How well do first-principles methods describe Ba2Ni9B6 (R-3c)?

### Volume
| source | value | notes |
|---|---|---|
| DFT-r2SCAN | 12.14 Å³/atom | calculated |
| measured | 12.41 Å³/atom | diffraction |